Computed values

When HfZr3O8 (P-4m2) (-4.5% biaxial strain in (001), no Poisson relaxation) is calculated with PBE, the mean nearest-neighbour distance is 2.037 Å, the d_min(Hf–first shell) is 2.029 Å and the first-shell Hf bond distance (max.) is 2.029 Å. When RbYCdN2 (P222) is calculated with PBEsol, the energy relative to the P-4m2 ordering is 128.8 meV/atom. We ran PBE on RbO3Cl (R3m) (on the lattice of RbO3Br) and found that its computed bandgap energy is 5.36 eV. We ran PBE on rutile TiO2 and found that its average volume per atom is 10.7 Å^3/atom. In the lab, TiO2 (P42/mnm) shows a volume of 10.39 Å³/atom (300 K, diffraction). When Na2MgCd (P63/mmc) is calculated with r2SCAN+SOC, the average volume per atom is 28.0 Å^3/atom. We ran PBE on InB3P4 (P-43m) and found that its min. optical phonon freq. at Γ (imag. as negative) is 133.8 1/cm. We ran PBEsol on bridgmanite (MgSiO3) (Pnma) (+1.5% uniaxial strain along [100], other dimensions held) and found that its electron effective mass is 0.43 m0. When 24R-SiC (R3m) (+2% (0001) biaxial strain) is calculated with MEAM (force field), the strain energy Es is 13.79 meV/atom and the mean in-plane stress σ∥ (positive = tensile) is 10.38 GPa.